DFT results

Formula; Symmetry; System; lab value; Functional; Volume [Å³/atom]
Au3 S3 Ta1 Te1; R3m; -; -; r2SCAN; 27
Ag7Cu; C2/m; -; -; r2SCAN; 17
Al3 Mn2 Ru1; P4/mmm; -; -; optPBE-vdW; 13
Al6 Ca1 Sc1; P4/mmm; (001)-plane biaxial strain: +1.5%; -; PET-OMat-S (machine-learned potential); 19
Mo1 N5 Zr4; R-3m; -; -; PET-OMAD-S (machine-learned potential); 11
C4H8N10O8; P-1; at p = 3 GPa; C4H8N10O8 (P-1) at ambient pressure: volume = 9.79 Å³/atom (296 K, diffraction); rVV10; 9
Cu2 La3 Sn4; C2/m; -; -; r2SCAN; 27
CsCl-type strontium selenide; -; -; SrSe (Fm-3m): volume = 30.23 Å³/atom (diffraction); r2SCAN; 28
Ag1 In1 Sn1; F-43m; -; -; WC; 25
antiperovskite Ti3InN; -; (111)-plane biaxial strain: -1.2%; -; mBEEF; 14
PtCu; C2; -; -; PBEsol; 13
chalcopyrite silver aluminum sulfide; -; (100)-plane biaxial strain: +1%; unstrained AgAlS2 (I-42d): volume = 20.80 Å³/atom (diffraction); HSE06; 21
YTiZr6Cu4; I4mm; -; -; HSE06; 20
Au1 Cl4 K5; C2/m; -; -; HSE06; 33
YPd2In3; P6/mmm; -; -; HSE06; 21
As2 Cs4 K1 Rb1; P-62m; -; -; r2SCAN; 46